Simulation summary

Q: What does MACE-MPA-0 (machine-learned potential) give for an indium substitutional on barium in tetragonal ZrNbBa<sub>2</sub>O<sub>6</sub> (P4/mmm) (1-in-8 replacement)?
A: The substitution energy E<sub>sub</sub> is 3.38 eV.

Task: estimate the PBE result for the neutral yttrium vacancy in M'-type TaYO<sub>4</sub> (relative to the pure elements, supercell of 24 atoms).
Answer: E<sub>f</sub> 14.19 eV

Task: estimate the r²SCAN result for the (10-10) surface of PtSeTe (P-3m1) (13.6 Å film).
Answer: work function φ 5.17 eV

Q: What does LDA give for the (11-20) facet of trigonal InCuNi (P3m1) (film thickness 4.2 Å)?
A: The average nearest-neighbour interatomic distance is 2.493 angstrom, the vertical distance between the film's topmost and bottommost nuclei is 2.803 angstrom and the shortest interatomic distance d<sub>min</sub> is 2.407 angstrom.

Task: estimate the PBEsol result for the (010) facet of monoclinic CaC<sub>2</sub>-II (film thickness 4.1 Å).
Answer: E<sub>vac</sub> − E<sub>CBM</sub> 2.57 eV

Task: estimate the PBEsol result for a film with its surfaces parallel to the (110) planes of CoHf (approximately 9 Å thick, with Fe on the outermost Hf sites).
Answer: computed band gap 0.00 eV

Task: estimate the PW91 result for the (100) facet of tetragonal Au<sub>2</sub>Sc (I4/mmm) (film thickness 8.8 Å).
Answer: density of states within about 0.2 eV of the Fermi energy 0.554 states/eV per atom

Q: What does r²SCAN give for tetragonal CuAgNi<sub>4</sub>Sb<sub>2</sub> (P4/mmm)?
A: The computed band gap is 0.00 eV.

Q: What does PBE give for a phosphorus substitutional on oxygen (1-fold site) in trigonal Mo<sub>2</sub>TlScO<sub>8</sub> (P-3m1) (12.5% P doping)?
A: The computed widest gap in the density of states around E<sub>F</sub> is 0.745 eV and the computed E<sub>LUMO</sub> − E<sub>HOMO</sub> is 0.000 eV.

Task: estimate the r²SCAN result for a film with its surfaces parallel to the (001) planes of RbF (approximately 11 Å thick, with Ag on the outermost Rb sites).
Answer: E<sub>vac</sub> − E<sub>CBM</sub> 4.29 eV

Task: estimate the PBEsol result for a neutral Cr-on-Mo antisite in CrMoN2 (Pmm2) (32-atom cell).
Answer: average outward displacement of the defect's nearest neighbors -0.039 angstrom and max. displacement of host atoms 0.048 angstrom

Q: What does PBE give for Cu substituting for Zn (site 1 of 5) in CdZn5O6 (P3m1) (1 in 15)?
A: The cell parameter a is 3.315 angstrom, the c-axis lattice parameter is 16.37 angstrom, the ⟨d<sub>NN</sub>⟩ (dopant site, 4-fold coordination) is 2.000 angstrom and the relative variation of the volume per atom is -0.158 %.

Q: What does PBE give for a free-standing 2D crystal of Sb<sub>2</sub>S<sub>2</sub>BrI?
A: The ionisation energy is 5.53 eV.

Task: estimate the PBE result for antiperovskite InLa<sub>3</sub>C.
Answer: density of states within about 0.4 eV of the Fermi energy 0.734 states/eV per atom

Q: What does PBEsol give for an oxygen substitutional on nitrogen in hexagonal MoZrN<sub>2</sub> (P-6m2) (1-in-18 replacement)?
A: The cell parameter a is 3.011 angstrom, the c-axis lattice parameter is 5.509 angstrom, the ⟨d<sub>NN</sub>⟩ (dopant site, 7-fold coordination) is 2.398 angstrom and the relative variation of the volume per atom is 0.901 %.

Task: estimate the HSE06@PBE result for a free-standing 2D crystal of trigonal ordered In<sub>0.5</sub>Ga<sub>0.5</sub>Se (P-3m1) (2-layer).
Answer: computed band gap 1.68 eV

Q: What does MACE-MPA-0 (machine-learned potential) give for the (110) surface of Fe2CoNi (P4/mmm) (6.2 Å film)?
A: The surface energy σ is 2.10 J/m².

Q: What does HSE06+D3(BJ) give for the (11-20) facet of rhombohedral HgCdSeTe (R3m) (film thickness 4.5 Å)?
A: The computed band gap is 2.25 eV.

Q: What does r²SCAN give for the (10-10) facet of rhombohedral ordered Hf<sub>0.5</sub>Zr<sub>0.5</sub>N (R-3m) (film thickness 4.6 Å)?
A: The work function φ is 3.83 eV.

Q: What does r²SCAN give for tetragonal Al<sub>4</sub>ZnNi (I422)?
A: The density of states within about 0.2 eV of the Fermi energy is 0.330 states/eV per atom.

Task: estimate the PBE result for orthorhombic CdZn<sub>3</sub>Se<sub>2</sub>STe (Pmm2).
Answer: mean atomic volume 25.6 Å3/atom

Q: What does LDA give for the (110) surface of NaSi2N3 (Cmc21) (9.5 Å film)?
A: The E<sub>vac</sub> − E<sub>CBM</sub> is 1.66 eV.

Q: What does PBE give for a lead substitutional on aluminum (next to 2 As and 2 P) in triclinic Al<sub>3</sub>Ga<sub>3</sub>P<sub>5</sub>As (P1) (1-in-6 replacement)?
A: The computed widest gap in the density of states around E<sub>F</sub> is 0.403 eV and the computed E<sub>LUMO</sub> − E<sub>HOMO</sub> is 0.000 eV.

Q: What does PBEsol give for the (110) facet of tetragonal AlInSc<sub>3</sub>N<sub>5</sub> (I4mm) (film thickness 8.9 Å)?
A: The surface energy σ is 1.06 J/m².

Task: estimate the optB88-vdW result for the neutral tellurium self-interstitial in trigonal ordered MoS<sub>0.25</sub>Te<sub>1.75</sub> (P3m1) (36-atom supercell).
Answer: M<sub>tot</sub> per cell 0.012 Bohr magnetons and maximum local spin moment 0.005 Bohr magnetons

Task: estimate the PBEsol result for the (11-20) facet of rhombohedral GaSbP<sub>6</sub> (R3m) (film thickness 10.9 Å).
Answer: work function φ 4.71 eV

Q: What does PBE give for the (111) facet of cubic AgAl<sub>3</sub> (Pm-3m) (film thickness 4.7 Å)?
A: The density of states within about 0.2 eV of the Fermi energy is 0.651 states/eV per atom.

Task: estimate the r²SCAN result for a neutral oxygen interstitial in GaMo<sub>2</sub>C MAX phase (P6<sub>3</sub>/mmc) (32-atom supercell).
Answer: density of states within about 0.4 eV of the Fermi energy 0.511 states/eV per atom

Q: What does HSE06@PBE give for a free-standing 2D crystal of monoclinic ordered InSe<sub>0.5</sub>S<sub>0.5</sub> (Cm) (3-layer)?
A: The E<sub>vac</sub> − E<sub>CBM</sub> is 3.69 eV.

Q: What does r²SCAN give for a free-standing 2D crystal of trigonal HfSeTe (P3m1) (layer number N = 1)?
A: The density of states within about 0.2 eV of the Fermi energy is 0.136 states/eV per atom.

Q: What does LDA give for the (001) facet of rutile RuO<sub>2</sub> (film thickness 6.2 Å)?
A: The computed band gap is 0.00 eV.
Measurements on bulk RuO2 (P42/mnm) find a band gap of 0 eV (a metal, no gap).

Task: estimate the PBEsol result for the (110) surface of RuIrNiCu (Pmm2) (6.5 Å film) (remark: doubtful: it includes the strain energy of another functional's geometry).
Answer: surface energy σ 2.41 J/m²